Calculated properties

MACE-MPA-0 (machine-learned potential) gives Ge1 O8 Zr3 [#139] a ΔHf of -2.87 eV atom⁻¹.
PBE+U predicts that Sr5Co2Cr3O14 [P1] has a cell volume per atom of 13.4 A^3/atom.
r2SCAN predicts that cubic BAs has an electron effective mass of 0.29 m0.
SCAN predicts that As1 N1 Sb2 [#115] has a cell volume per atom of 24.3 A^3/atom.
PBE predicts that Cu2InAlSe4 [P-3m1] (+1.5% uniaxial strain along [11-20]) has a cell volume per atom of 25.2 A^3/atom.
PBE gives ordered Cd0.2Zn0.8S [#160] a unit-cell parameter a of 3.907 Å, a c of 48.32 Å, a ρ of 4.166 g/cm³ and a mean NN distance of 2.372 Å.
PBE0@PBE gives a sheet of WMoTe4 a calculated minimum vertical band gap of 2.255 eV.
LDA predicts that Bi1 Nb1 O6 Pb2 [#25] has a calculated minimum vertical band gap of 1.557 eV.
PBE predicts that Hf3 N5 Ti1 V1 [#44] (remark: doubtful) has a density of electronic states g(E) within roughly 0.2 eV on either side of the Fermi level of 0.560 states/eV per atom.
HSE06@PBE predicts that ordered Ge0.5Si0.5O2 [#65] (fixed HfSiO4 cell) has a calculated VBM–CBM gap of 2.46 eV.
PBE predicts that Ag1 Ga3 Sm1 [#119] has a cell volume per atom of 20.7 A^3/atom.
PBEsol gives ScInN2 [P4/mmm] a stiffness matrix element C33 of 310.7 GPa and a stiffness matrix element C44 of 129.1 GPa.
PBE+D3(BJ) predicts that ordered GaTe0.75Se0.25 [#156] (biaxially strained by +1.5% in the (0001) plane) (remark: doubtful: the gap is so narrow that the bands may be inverted) has an electron effective mass of 0.11 m0.
PBE gives Cu2 Ni1 Se3 [#187] (6 GPa) (remark: doubtful) a density of electronic states g(E) within roughly 0.4 eV on either side of the Fermi level of 0.624 states/eV per atom and a spin polarization near the Fermi level of -11.26 %.
PBEsol gives Ag5 Sb1 [#155] a ΔHf of 0.02 eV atom⁻¹.
PBEsol+D3(BJ) predicts that Br1 Rb1 [#221] (biaxially strained by -2% in the (001) plane) has a calculated minimum vertical band gap of 4.480 eV. In the lab, unstrained Br1 Rb1 (Fm-3m) shows a band gap of 7.2 eV.
revPBE gives RuIrCo [P3m1] (at 12 GPa) a magnetic moment per atom of 0.00 Bohr magnetons per atom.
PBEsol gives ordered BaTi0.5Zr0.5O3 [#123] (6 GPa) a ΔV/V of -3.257 %.
SevenNet-0 (machine-learned potential) predicts that Bi1 Pb1 [#187] has a cell volume per atom of 31.8 A^3/atom.
r2SCAN predicts that tetragonal ZrO2 has a calculated VBM–CBM gap of 4.60 eV. As measured, it has a band gap of 5.8 eV (tetragonal).
RPBE gives Al1 Ga1 In1 Sb3 [#156] a ΔHf of -0.16 eV atom⁻¹.
LDA predicts that LiAl7 [P-6m2] has a density of electronic states g(E) within roughly 0.2 eV on either side of the Fermi level of 0.378 states/eV per atom.
PBE predicts that Hf1 O4 V1 [#166] has a magnetic moment per atom of 0.17 Bohr magnetons per atom.
PET-MAD-S 1.6 (machine-learned potential) gives Cr1 Ge1 Nb1 [#189] (+3% strain applied along the [0001] axis) an energy relative to the unstrained structure of 8.350 meV/atom and a stress along the uniaxial loading direction (positive for tension) of 5.959 GPa.
LDA gives O2 Sn1 Zn1 [#6] (2 GPa) a cell volume per atom of 13.9 A^3/atom.
rSCAN predicts that B1 N2 Sc1 [#160] (remark: doubtful) has a directional harmonic mean hole mass ⟨1/mh*⟩⁻¹ of 0.733 m0.
PBE predicts that ordered Ge0.25Si0.75O2 [#65] (-0.75% strain applied along the [010] axis) has a directional harmonic mean hole mass ⟨1/mh*⟩⁻¹ of 1.276 m0, an energy relative to the unstrained structure of 0.824 meV/atom and a stress along the uniaxial loading direction (positive for tension) of -3.658 GPa.
PBEsol predicts that Sc3BiO6 [R32] (R3 order with 38% unlike pairs) has a directional harmonic mean hole mass ⟨1/mh*⟩⁻¹ of 6.668 m0 and an E − E(R3 order, 50% unlike pairs) of 3.504 meV/atom.
PBEsol gives K4HgCS [R3m] (-1% biaxial strain in the (0001) plane) a lattice strain Δd/d0 of the (0001) planes of 0.462 %.
PBEsol predicts that SnZnGe2N4 [Cm] has a cell volume per atom of 13.3 A^3/atom.
EAM (force field) predicts that Co3 Fe1 [#25] has a cell volume per atom of 11.2 A^3/atom.
r2SCAN predicts that HfZrTi2Si2Ge2 [Pm] has a density of electronic states g(E) within roughly 0.4 eV on either side of the Fermi level of 0.338 states/eV per atom.